{"formula": "Ga3AlP2Sb2", "sg": "Amm2", "xc": "PBEsol", "formation enthalpy [eV per atom]": -0.2}
{"formula": "InGaZnO4", "sg": "R3m", "case": "+2% biaxial strain in (0001), no Poisson relaxation", "measured": "unstrained InGaZnO4 (R-3m): band gap 3.27 eV (powder, optical gap)", "xc": "HSEsol", "calculated band gap [eV]": 2.7}
{"formula": "K4ZnCSe", "sg": "R3m", "xc": "PET-OMat-S (machine-learned potential)", "formation enthalpy [eV per atom]": 0.0}
{"formula": "Tl2CdSnTe4", "sg": "I-42m", "measured": "volume 32.02 Å³/atom (175 K, diffraction)", "xc": "PET-MAD-S 1.6 (machine-learned potential)", "volume per atom [Å³ per atom]": 34}
{"formula": "SiC", "sg": "P6_3/mmc", "xc": "SCAN", "density of electronic states g(E) within roughly 0.2 eV on either side of the Fermi level [states/eV per atom]": 0.100}
{"formula": "Ba2SrSeO6", "sg": "R-3", "case": "on the lattice of Ba2SrTeO6", "xc": "PBEsol", "remark": "without LO-TO splitting", "maximum zone-center phonon frequency (no LO-TO splitting) [cm-1]": 648}
{"formula": "rutile SnO2", "sg": "P42/mnm", "case": "+2% biaxial strain in the (001) plane", "measured": "unstrained SnO2 (P42/mnm): electron mass 0.3 m_e (density-of-states)", "xc": "GLLB-SC", "average electron effective mass [m0]": 0.24}
{"formula": "W7Nb", "sg": "P-4m2", "xc": "PBEsol", "formation enthalpy [eV per atom]": 0.1}